Calculated properties

We ran DFT (r2SCAN) on alpha-CdSO4 (under 8 GPa pressure) and found that its volume is 11.2 Å³ per atom. In experiments on CdSO4 (Pmn21) at ambient pressure, the volume is 12.12 Å³/atom (diffraction).